Calculated properties

Crystal & Space group & lab value & Method & Remark & Result \\
\hline
potassium manganese chloride (KMnCl$_3$) & #11 & - & r²SCAN & not the ground state; doubtful & directionally averaged hole effective mass (harmonic mean) 1.504 m₀ \\
tetragonal perovskite BaTiO$_3$ & - & band gap = 3.1 eV (powder, diffuse reflectance) & AM05 & - & theoretical largest eigenvalue gap in the neighborhood of the Fermi level 1.781 eV; theoretical energy of the lowest unoccupied state relative to the highest occupied state 1.781 eV \\